Simulation summary

At the MACE-MPA-0+D3(BJ) (machine-learned potential) level, 8H-SiC shows an average volume per atom of 10.3 A^3/atom. As measured, SiC (P63mc) has a volume of 10.34 Å³/atom (8-layer polytype, diffraction).

At the PBE level, rock-salt SrS shows an average volume per atom of 27.9 A^3/atom. Experimentally, it has a volume of 27.27 Å³/atom (diffraction).

At the PBE level, SrFe₂HfO₆ (space group R3) shows an average volume per atom of 12.1 A^3/atom.

According to PBE, alpha-Ti (space group P63/mmc) has an average volume per atom of 17.3 A^3/atom. Experimentally, Ti (P63/mmc) has a volume of 17.64 Å³/atom (diffraction).